DFT results

Task: estimate the DFT (r2SCAN) result for CaIrP (space group I41md).
Answer: volume per atom 19.1 Å³/atom

Q: What does DFT (r2SCAN) give for VNi15Al4 (space group P4/m)?
A: The volume per atom is 10.9 Å³/atom.

Task: estimate the DFT (r2SCAN) result for Ti4GaN2 (space group P63/mmc).
Answer: volume per atom 12.7 Å³/atom

Q: What does r2SCANh give for monoclinic Cu2GeS3 (space group Cc)?
A: The volume per atom is 18.3 Å³/atom.

Q: What does DFT (r2SCAN) give for U2Co3Si (space group P63/mmc) (spin-unpolarized)?
A: The volume per atom is 13.8 Å³/atom.

Task: estimate the r2SCAN+rVV10 result for NiAs-type CuSn (space group P63/mmc).
Answer: volume per atom 18.3 Å³/atom
Experimentally, it has a volume of 19.33 Å³/atom (diffraction).

Q: What does DFT (r2SCAN) give for La2SbO2 (space group I4/mmm)?
A: The volume per atom is 23.1 Å³/atom.

Task: estimate the DFT (r2SCAN) result for La2InSb (space group Cmcm).
Answer: volume per atom 34.8 Å³/atom

Task: estimate the r2SCANh result for Ag8Al7CrO16 (space group P-3m1).
Answer: volume per atom 11.1 Å³/atom

Task: estimate the r2SCAN+D4 result for ZrTiTe4 (space group P2/m).
Answer: volume per atom 29.6 Å³/atom

Task: estimate the r2SCAN+rVV10 result for C4O2N10 (space group P21/c).
Answer: volume per atom 12.5 Å³/atom

Q: What does r2SCAN+rVV10 give for CaNbO4 (space group P-1)?
A: The volume per atom is 13.9 Å³/atom.

Task: estimate the r2SCAN+rVV10 result for Rb2TiO3 (space group Cmce).
Answer: volume per atom 19.4 Å³/atom

Task: estimate the hybrid DFT (HSE06) result for Y7Mn8SbTe8O48 (space group P-1).
Answer: volume per atom 12.4 Å³/atom

Task: estimate the DFT (r2SCAN) result for Ca3EuO4 (space group P4/mmm).
Answer: volume per atom 14.4 Å³/atom

Q: What does r2SCAN+rVV10 give for Ce3Au6Sn5 (space group Pmmn)?
A: The volume per atom is 22.9 Å³/atom.

Q: What does DFT (r2SCAN) give for Mg4In (space group P21/m)?
A: The volume per atom is 22.4 Å³/atom.

Q: What does DFT (r2SCAN) give for Pd13Zn3 (space group Amm2)?
A: The volume per atom is 14.7 Å³/atom.

Task: estimate the DFT (r2SCAN) result for CrSb2S4Br (space group C2/m).
Answer: volume per atom 24.0 Å³/atom

Task: estimate the DFT (r2SCAN) result for PtIn6Ga2O8 (space group Fm-3m).
Answer: volume per atom 14.9 Å³/atom

Task: estimate the r2SCAN+rVV10 result for ZnC6O3NH14Cl (space group P-1).
Answer: volume per atom 8.6 Å³/atom
In experiments on it, the volume is 8.90 Å³/atom (150 K, diffraction).

Q: What does DFT (r2SCAN) give for TlCuThSe3 (space group Cmcm)?
A: The volume per atom is 27.8 Å³/atom.
As measured, it has a volume of 26.79 Å³/atom (100 K, diffraction).

Task: estimate the r2SCAN+U result for Ca8La8Mn7Fe8ZrO48 (space group P1).
Answer: volume per atom 11.5 Å³/atom

Q: What does DFT (r2SCAN) give for Cs3ScF6 (space group P4/mnc)?
A: The volume per atom is 22.0 Å³/atom.